First-principles data

formula, symmetry, system, method, remark, result, experiment
LiZr4N5, I4/m, -, r2SCAN meta-GGA, -, density 6.28 g/cm³; energy above competing phases -6 meV/atom; cohesive energy 6.64 eV/atom; states at Fermi level 0.21 per eV per atom, -
Ba₅Sc₆O₁₄, "Cmc2₁, orthorhombic", -, HSE06 hybrid DFT, -, calculated least direct gap 5.06 eV, -
KCdAs, "P4/nmm, tetragonal", -, r2SCAN+rVV10, -, formation energy -0.56 eV/atom, -
diopside (CaMgSi₂O₆), -, -, r2SCAN meta-GGA, -, formation energy -3.20 eV/atom, "formation enthalpy -3201.5 kJ/mol (diopside, 298 K)"
LaIrSi3, I4mm, -, r2SCAN meta-GGA, -, net magnetic moment 0.00 μB/atom, -
TbAl₂Si₂, "P-3m1, trigonal", (10-12) slab, r2SCAN meta-GGA, -, surface energy 0.89 J/m2, -
Au₃InSb₂, "Cmcm, orthorhombic", -, r2SCAN+rVV10, -, density 11.46 g/cm³; energy above competing phases 36 meV/atom; cohesive energy 3.36 eV/atom; states at Fermi level 0.33 per eV per atom, -
RhAsSe, P213, (100) surface, r2SCAN meta-GGA, -, surface energy 1.09 J/m2, -
Y₁₂Bi₃AsO₂₈, "C2/m, monoclinic", -, r2SCANh, -, calculated band gap 2.98 eV, -
CsNa5Bi2, Immm, -, r2SCAN+rVV10, -, density 3.48 g/cm³; energy above competing phases 46 meV/atom; cohesive energy 1.90 eV/atom, -
Sc3Pd2In3, P-62m, -, r2SCAN meta-GGA, -, density 7.08 g/cm³; energy above competing phases 1 meV/atom; cohesive energy 4.20 eV/atom; states at Fermi level 0.56 per eV per atom, -
CaCd₄Te₅, "P3m1, trigonal", -, r2SCAN+rVV10, -, volume 36.3 Å³/atom, -
Ba₂TiSi₂O₈, "P4bm, tetragonal", -, HSE06 hybrid DFT, -, calculated band gap 5.92 eV, -
CaZn₂As₂, "P-3m1, trigonal", (10-11) slab, r2SCAN meta-GGA, "on (10−11), next to As and Zn", barrier to splitting adsorbed H2 in r2SCAN 1.22 eV; barrier to splitting gaseous H2 in r2SCAN 1.127 eV; energy of H2's fragments side by side in r2SCAN 0.91 eV; transition-state energy for splitting H2 in r2SCAN 1.13 eV, -
orthorhombic SiAs2, Pbam, -, r2SCAN+D4, -, calculated band gap of a free layer 1.73 eV, -
LaPd₅, "P6/mmm, hexagonal", -, r2SCAN meta-GGA, -, volume 18.4 Å³/atom, volume 17.97 Å³/atom (diffraction)